Calculated properties

Compound	Symmetry	measured	Method	Volume [Å³/atom]
Co4S5	I-4	-	r²SCAN	18
PbGeBr6	R-3	-	rev-vdW-DF2	32
YMnAl	Imma	-	r²SCAN	20
Mn2Co2RhSb	P4mm	-	r²SCAN	14
RhBi3	Pnma	-	r²SCAN+rVV10	27
Li2AuAs	P63/mmc	-	r²SCAN	17
Ca4U2O9	P3c1	-	r²SCAN	15
Cs2CeF6	Fm-3m	-	PBE	25
YCuOSe	P4mm	-	r²SCAN+rVV10	16
Li2MnSiO4 (dilithium manganese silicate)	Cmc21	Li2MnSiO4 (Pmn21): volume 10.52 Å³/atom (295 K, diffraction)	r²SCAN+U	11
RbPd3TlPb4	P6/mmm	-	r²SCAN	29
Ca(OH)Cl (calcium hydroxide chloride)	P63mc	-	r²SCAN	16
AsF3 (trifluoroarsine)	Pnma	-	r²SCAN+D4	16
Rb2ScInF6	Fm-3m	-	r²SCAN	19
Mg3W2B10	Cmmm	-	PBE	9
KFeBr4	I-42m	-	r²SCAN+U+rVV10	35
U3Ir2Si4	P-62m	-	r²SCAN	19
BCN	P3m1	-	r²SCAN	6
L11 NiCu	-	-	r²SCAN	11
CuZn2GaPo4	Pmn21	-	r²SCAN	31
MnO (manganous oxide)	R3m	MnO (Fm-3m): volume 10.99 Å³/atom (diffraction)	r²SCAN+U	13
KAlSe2	C2/c	-	r²SCANh	28
Fe2Al2Mo2O13	P312	-	r²SCAN	12
LiBe6	P-6m2	-	r²SCAN	9